When rock salt BaS in Fm-3m, No. 225 (uniaxial strain ε = +1% along [001]) is calculated with PBEsol, the theoretical density is 4.378 g/cm3, the average nearest-neighbor distance ⟨dNN⟩ is 3.167 Å, the minimum first-shell distance around S is 3.167 Å, the maximum distance from S to its first-shell neighbors is 3.203 Å and the mean transverse normal strain is -0.142 %. Experiment gives unstrained BaS (Fm-3m) a density of 4.25 g/cm³ (given as specific gravity).
When C in Fd-3m, No. 227 (8 GPa) is calculated with GFN1-xTB (tight binding), the cell volume per atom is 5 Å³/atom. Measurements on C (Fd-3m) at ambient pressure find a volume of 5.67 Å³/atom (323 K, diffraction).